Computed values

Calculations on the cubic PbS (100)/orthorhombic BaCu2Se2 (100) heterointerface, coincidence cell 2 with r2SCAN+rVV10 with HSE06 band edges yield a valence band offset ΔEv (positive if lower in the substrate) of 0.180 eV and a conduction band offset ΔEc (positive if lower in the substrate) of -1.07 eV.
With r2SCAN+rVV10, we obtain for hexagonal Zr2InN (0001)/cubic KTaO3 (110), coincidence cell 2 a closest atomic contact across the interface of 2.14 Å and a dipole potential step across the interface of 0.602 eV.
With r2SCAN+rVV10, we obtain for orthorhombic V3B4 (001)/orthorhombic BaI2 (100) a closest atomic contact across the interface of 2.73 Å and a dipole potential step across the interface of 0.323 eV.
Calculations on cubic BaO (100)/cubic FeS2 (100) with r2SCAN+rVV10 yield an ideal work of separation (W_sep) of 0.509 J/m², a closest atomic contact across the interface of 3.38 Å and a dipole potential step across the interface of -1.11 eV.
Calculations on the trigonal CaMg2Sb2 (0001)/cubic Si (100) heterointerface with r2SCAN+rVV10 with HSE06 band edges yield a valence band offset ΔEv (positive if lower in the substrate) of 0.256 eV and a conduction band offset ΔEc (positive if lower in the substrate) of 0.314 eV.
Calculations on the monoclinic Cu2SnS3 (010)/cubic GeTe (110) heterointerface with r2SCAN+rVV10 with HSE06 band edges yield a valence band offset ΔEv (positive if lower in the substrate) of -1.01 eV and a conduction band offset ΔEc (positive if lower in the substrate) of -0.688 eV.
Calculations on SnCa2S4 (Pnma) with r²SCAN yield a heat of formation of -1.6 eV per atom.
With r2SCAN with HSE06 band edges, we obtain for a Sr3Pt gate on a-SiO2 (remark: a learned potential made the glass; doubtful) a p-type Schottky barrier of 6.34 eV.
With r2SCAN+rVV10, we obtain for orthorhombic YGe (010)/orthorhombic CaBr2 (010) (remark: this method failed a lab check: work of separation) an ideal work of separation (W_sep) of 0.745 J/m².
With r2SCAN+rVV10, we obtain for hexagonal MoTe2 (0001)/hexagonal BN (0001) an ideal work of separation (W_sep) of 0.352 J/m², a closest atomic contact across the interface of 3.63 Å and a dipole potential step across the interface of 0.263 eV.
Calculations on the cubic Li2O (111)/hexagonal CuAlO2 (10-10) heterointerface with r2SCAN+rVV10 with HSE06 band edges yield a valence band offset ΔEv (positive if lower in the substrate) of 0.944 eV and a conduction band offset ΔEc (positive if lower in the substrate) of 4.11 eV.
Calculations on cubic ZnSe (110)/cubic Cu3NbS4 (110) with r2SCAN+rVV10 yield a closest atomic contact across the interface of 2.31 Å.
With r2SCAN+rVV10 with HSE06 band edges, we obtain for Fm-3m Pt(111) on P63mc InN(0001)A (remark: this method failed a lab check: a barrier's change between two metals on one substrate) an n-type Schottky barrier of -0.197 eV and a p-type Schottky barrier of 0.881 eV.
With r2SCAN+rVV10 with HSE06 band edges, we obtain for the cubic TlBr (110)/cubic RbBr (110) heterointerface a valence band offset ΔEv (positive if lower in the substrate) of 1.19 eV and a conduction band offset ΔEc (positive if lower in the substrate) of -2.32 eV.
With r²SCAN, we obtain for WO3 (P31m) a V/N of 15 Å³/atom. Experimentally, WO3 (P21/c) has a volume of 13.22 Å³/atom (diffraction).
Calculations on Ta2CoB3 (P6/mmm) with r²SCAN yield a lattice mismatch strain on ZnO(0001) (best symmetry-preserving match) of 1.6 %, a minimum coincidence cell area A_min on ZnO(0001) for misfit up to 2% of 36 Å², a lattice mismatch strain with ZnO(0001) for the best simple match that retains symmetry of 1.6 % and an in-plane strain for the best simple epitaxial match to (0001)-oriented ZnO of 1.6 %.